Calculated properties

hexagonal PdCo3 (space group P-6m2) was studied in PET-OMat-S (machine-learned potential) (remark: without LO-TO splitting), where its highest-frequency Γ mode without LO–TO splitting equals 279 1/cm.
Within PBE, a two-dimensional structure of WSTe (remark: without LO-TO splitting) is found to have a highest-frequency Γ mode without LO–TO splitting of 383 1/cm.
chalcopyrite silver indium selenide was studied in PBEsol (remark: without LO-TO splitting), where its highest-frequency Γ mode without LO–TO splitting equals 203 1/cm. In experiments on AgInSe2 (I-42d), the highest zone-centre phonon is 219 cm⁻¹ (single crystal, polarised far-infrared reflectivity at room temperature).
Janus SnSSe (space group P3m1) was studied in PBE+D3(BJ) (remark: without LO-TO splitting), where its highest-frequency Γ mode without LO–TO splitting equals 307 1/cm.
hexagonal TaP (tantalum phosphide) (space group P-6m2) (+2.4% biaxial strain in the (0001) plane) was studied in LDA (remark: without LO-TO splitting), where its highest-frequency Γ mode without LO–TO splitting equals 366 1/cm. Experimentally, unstrained TaP (I41md) has a highest zone-centre phonon of 411 cm⁻¹ (single crystal, Raman at room temperature).
SnSi3Ge4 (space group I-42m) (+3.6% shear strain between [001] and [110]) was studied in SevenNet-0 (machine-learned potential) (remark: without LO-TO splitting), where its highest-frequency Γ mode without LO–TO splitting equals 336 1/cm.
Within PBEsol, rutile-type zirconia (remark: without LO-TO splitting) is found to have a highest-frequency Γ mode without LO–TO splitting of 769 1/cm. Experimentally, ZrO2 (monoclinic, P21/c) has a highest zone-centre phonon of 757 cm⁻¹ (highest Raman-active mode, Raman spectroscopy).
Within Stillinger-Weber (force field), trigonal ordered ZnS0.5Se0.5 (space group P3m1) (at 3 GPa) (remark: without LO-TO splitting) is found to have a highest-frequency Γ mode without LO–TO splitting of 475 1/cm.
Within SevenNet-0 (machine-learned potential), tetragonal Ca2BiTaO6 (space group I4/m) (remark: without LO-TO splitting) is found to have a highest-frequency Γ mode without LO–TO splitting of 788 1/cm.
Within PBEsol, hexagonal HfMoN2 (space group P-6m2) (-2% biaxial strain in the (0001) plane) (remark: without LO-TO splitting) is found to have a highest-frequency Γ mode without LO–TO splitting of 510 1/cm.
cinnabar-type mercury telluride (+0.5% biaxial strain in the (0001) plane) was studied in PBE (remark: without LO-TO splitting), where its highest-frequency Γ mode without LO–TO splitting equals 169 1/cm. In experiments on HgTe (zinc blende, F-43m), the highest zone-centre phonon is 116 cm⁻¹ (film, 1.5 K, resonant Raman scattering).
Within SevenNet-l3i5 (machine-learned potential), monoclinic In8N7Sb (space group Cm) (remark: without LO-TO splitting) is found to have a highest-frequency Γ mode without LO–TO splitting of 507 1/cm.